| Crystal | Symmetry | Case | Theory | Result | expt. |
|---|---|---|---|---|---|
| zincblende zinc oxide | - | temperature: 300 | hybrid DFT (HSE06) | BTE-calculated κ$_{latt}$ in the direction of easiest heat flow at 300 K (DFT-HSE06) 59.68 W/m-K; mean lattice contribution to the thermal conductivity at 300 K with all elements monoisotopic (Boltzmann equation, HSE06) 66.97 W/m-K; Γ$_{4ph}$/Γ$_{total}$ of heat-carrying modes (300 K, BTE, HSE06) 11.5 %; phonon MFP at 50% of cumulative κ$_L$ at 300 K from the HSE06 Boltzmann transport equation 150.4 nm; κ$_L$ along a at 300 K (HSE06, BTE) 59.68 W/m-K; lattice contribution to the thermal conductivity along b at 300 K (Boltzmann transport, HSE06 hybrid functional) 59.68 W/m-K | ZnO (P63mc): thermal conductivity = 42 W/(m K) (in the basal plane, 295 K, time-domain thermoreflectance) |
| KBaYWO6 | F-43m | temperature: 900, carriers: electrons, doping: 19 | AMSET, without screening, in r2SCAN with spin-orbit coupling | AMSET electron drift mobility at T = 900 K 3 cm²/(V s); AMSET thermopower at n = 10¹⁹ cm⁻³ and T = 900 K -542 uV/K; (S²σ)_max (n-type, T = 900 K, AMSET) 9.1 μW/(cm K²) | - |